DFT results

Q: What does PET-OMAD-S (machine-learned potential) give for zinc blende silicon carbide?
A: The average volume per atom is 10.3 Å³ per atom.
In the lab, it shows a volume of 10.35 Å³/atom (diffraction).

Q: What does PBEsol give for Y2Sc2Si3 [No. 187]?
A: The average volume per atom is 24.6 Å³ per atom.

Task: estimate the PBE result for SnO2 [P3221].
Answer: average volume per atom 18.3 Å³ per atom
Experimentally, SnO2 (P42/mnm) has a volume of 11.97 Å³/atom (diffraction).

Q: What does PBE+D3(BJ) give for P2Se3 [P21/c]?
A: The average volume per atom is 23.1 Å³ per atom.

Task: estimate the PBEsol result for ordered SnS1.5Te0.5 [No. 166].
Answer: average volume per atom 25.5 Å³ per atom

Task: estimate the MACE-MPA-0 (machine-learned potential) result for AlCu [R-3m].
Answer: average volume per atom 13.7 Å³ per atom
As measured, AlCu (C2/m) has a volume of 14.03 Å³/atom (diffraction).

Task: estimate the PBEsol result for LaMn2Ir2As12 [C2/m].
Answer: average volume per atom 18.0 Å³ per atom

Q: What does PET-OMat-S (machine-learned potential) give for Ta3Pb3Se4S2 [No. 150]?
A: The average volume per atom is 24.0 Å³ per atom.